As measured, unstrained Sc2O3 (Ia-3) has a highest zone-centre phonon of 669 cm⁻¹ (powder, Raman). With r2SCAN, we obtain for Sc2O3 [No. 167] (uniaxial strain ∥ [1-100]: -3%) (remark: without LO-TO splitting) a highest Γ-point phonon frequency of 662 cm-1.
Calculations on Ba2PbSn3O9 [No. 123] with MACE-MPA-0 (machine-learned potential) (remark: without LO-TO splitting) yield a highest Γ-point phonon frequency of 668 cm-1.